DFT-r2SCAN run on Sc2CSb (space group P63/mmc) finished: formation enthalpy = -0.9 eV per atom
r²SCAN+rVV10, from the optical spectrum run on Zr2Nb2C3 (space group R-3m) finished: free-carrier plasma energy = 3.81 eV
strained cells' stresses (r²SCAN+rVV10) run on Cd2ZnTe2S (space group Cmc21) finished: AMSET input longitudinal modulus = 76 GPa
DFT-r2SCAN run on Na9ScMo6O24 (space group R-3) finished: total magnetic moment per atom = 0.0 μB/atom
r²SCAN0 run on DyTiSbO6 (space group P312) finished: formation enthalpy = -2.9 eV per atom
DFT-HSE06 run on CaMg3Si4O12 (space group C2) finished: formation enthalpy = -3.0 eV per atom
DFT-r2SCAN run on double perovskite Sr2GdRuO6(11-3) surface finished: E_surf = 1.2 J/m2
r²SCAN+U run on KCu4MgV3O13 (space group P21/m) finished: volume per atom = 12 Å3/atom [experiment: volume 12.12 Å³/atom (diffraction)]
DFT-r2SCAN run on Zn8TeSe7 (space group F-43m) finished: volume per atom = 23 Å3/atom
DFT-r2SCAN run on Y2Mn5Co12 (space group R3m) finished: formation enthalpy = -0.1 eV per atom
DFT-r2SCAN run on Mn6Si2B (space group P-62m), (11-20) surface finished: E_surf = 1.9 J/m2
DFT-r2SCAN run on θ-tantalum nitride (space group P-6m2) finished: formation enthalpy = -1.3 eV per atom [experiment: TaN (phase not stated): formation enthalpy -252 kJ/mol, or -1.31 eV/atom (298 K)]
DFT-HSE06 run on Ba2Ge2Te5 (space group Pna21) finished: formation enthalpy = -1.0 eV per atom
DFT-HSE06 run on Pb3SnTe4 (space group Cmmm) (remark: without spin-orbit coupling) finished: computed energy band gap = 0.7 eV
an independent-particle absorption spectrum (r²SCAN, shifted to HSE06's gap) run on KNaNbOF5 (space group P4/nmm) finished: computed energy of the absorption threshold above the fundamental gap = 0.12 eV, birefringence (λ = 589 nm) = 0.137, 589 nm refractive index = 1.50
DFT-r2SCAN run on YCuSb2(102) surface (space group P4/nmm) finished: E_surf = 0.7 J/m2
DFT-r2SCAN run on Rh2Pt5(111) surface (space group C2/m) finished: work function Φ = 5.2 eV
r²SCAN+rVV10 run on KAgGeF6 (space group P312) finished: formation enthalpy = -2.5 eV per atom
DFT-r2SCAN run on ScNiH4 (space group Cmc21) finished: mass density = 4.19 g/cm3, decomposition energy (negative if stable) = 2 meV/atom, crystal binding energy relative to isolated atoms = 3.45 eV per atom, DOS at E_F = 0.17 per eV per atom
r²SCAN+rVV10 run on InGa2Te3 (space group C2/m) finished: compression modulus = 23 GPa
DFT-r2SCAN run on Ga4GeSb2Te (space group I-42m) finished: total magnetic moment per atom = 0.0 μB/atom
DFT-r2SCAN run on epsilon-NiIn finished: r.m.s. velocity on the Fermi surface = 6.50 10⁵ m/s, plasma energy along the a direction = 2.96 eV, plasma frequency along the b axis = 2.96 eV, plasma frequency along the c axis = 7.88 eV
r²SCAN+U run on perovskite MnVO3 (space group Pnma) finished: volume per atom = 10 Å3/atom
DFT-r2SCAN run on Ca5Rh2(100) surface (space group C2/c) finished: work function Φ = 2.7 eV